DFT results

Task: estimate the HSE12s+SOC result for AgMo5NbPt (Pmm2).
Answer: computed band gap 0.00 eV

Task: estimate the GW (G0W0 from HSE06) result for F6MgPb (R-3).
Answer: computed band gap 5.40 eV

Q: What does HSE give for Ba2CuP2Pd (P-6m2)?
A: The computed band gap is 0.00 eV.

Q: What does HSE give for CuInSn (F-43m)?
A: The computed band gap is 0.00 eV.

Task: estimate the r²SCANh result for BaSnN2 (P4/nmm).
Answer: computed band gap 0.96 eV

Task: estimate the GGA-PBEsol result for AlAsInP (R3m) (+1% biaxial strain in the (0001) plane).
Answer: computed band gap 1.10 eV

Task: estimate the vdW-DF-cx result for CuNb3Ru4 (I4/mmm).
Answer: computed band gap 0.00 eV

Task: estimate the r²SCAN+rVV10 result for AgB4Ba2Ir2Rh (C222).
Answer: computed band gap 0.00 eV

Task: estimate the HSE result for Ag2AuSc (P4mm).
Answer: computed band gap 0.00 eV

Task: estimate the HISS result for MgPt2Ti (P4/mmm).
Answer: computed band gap 0.00 eV

Q: What does DD-r²SCANH give for MgZn2S3 (P3m1) (-0.5% biaxial strain in the (0001) plane)?
A: The computed band gap is 4.19 eV.

Task: estimate the HSE result for sinoite (N2OSi2).
Answer: computed band gap 6.64 eV

Q: What does HSE give for beta-cristobalite O2Si (I-42d) (+1% uniaxial strain along [100])?
A: The computed band gap is 7.53 eV.
In the lab, unstrained O2Si (phase not stated) shows a band gap of 9.0 eV (300 K).

Q: What does HISS give for HfS (P6_3/mmc)?
A: The computed band gap is 0.00 eV.

Q: What does DD-r²SCANH give for AuLaO2 (R-3m) (+1% biaxial strain in the (0001) plane)?
A: The computed band gap is 4.36 eV.

Task: estimate the HSE result for CuGaSSe (I2_12_12_1).
Answer: computed band gap 1.75 eV
Measurements on CuGaSSe (I-42d) find an optical gap of 1.92 eV (absorption).

Q: What does PBEsol+DMFT give for Ti8Mo2NiPt (I4/mmm) (+0.75% biaxial strain in the (100) plane)?
A: The computed band gap is 0.00 eV.

Q: What does r²SCAN0+SOC give for Ga2AlB2N5 (R3m)?
A: The computed band gap is 5.15 eV.

Task: estimate the optB86b-vdW result for Hg4S3Te (Amm2).
Answer: computed band gap 0.00 eV

Q: What does DFT-LDA give for Br4GeNa2 (Cmmm)?
A: The computed band gap is 2.60 eV.

Task: estimate the HSE result for Al8BaSr3 (P3m1) (on the lattice of BaCa3Al8).
Answer: computed band gap 0.00 eV

Task: estimate the HISS result for NiO2F2 (P-1).
Answer: computed band gap 2.63 eV

Task: estimate the HSE result for AlBiGaP (Pmm2).
Answer: computed band gap 0.33 eV

Task: estimate the HSE result for As2BrClMg2S4 (Cm).
Answer: computed band gap 2.12 eV

Task: estimate the HSE result for Nb3Ta4 (P6/mmm).
Answer: computed band gap 0.00 eV

Task: estimate the HSE result for Cr2GaInO6 (Pm) (remark: doubtful).
Answer: computed band gap 2.42 eV

Task: estimate the PBE0 result for AgAsIn2S2 (I-4m2) (at 2 GPa).
Answer: computed band gap 1.52 eV

Task: estimate the r²SCAN+SOC result for AsSb3Sc4 (Cmmm).
Answer: computed band gap 0.00 eV

Q: What does SCAN give for NaSbTe2 (P4mm) (remark: doubtful: the gap is so narrow that the bands may be crossed or inverted)?
A: The computed band gap is 0.05 eV.
In the lab, NaSbTe2 (alloy, Fm-3m) shows a band gap of 0.47 eV.

Q: What does HSE12 give for TiW3CN3 (P-6m2)?
A: The computed band gap is 0.00 eV.

Q: What does HSE give for InS (Pnnm)?
A: The computed band gap is 2.22 eV.
Experimentally, it has a band gap of 2.11 eV (orthorhombic, single crystal, 10 K, optical absorption).

Task: estimate the HSE06+D3(BJ) result for Mo2SSe7W2 (Cm).
Answer: computed band gap 1.30 eV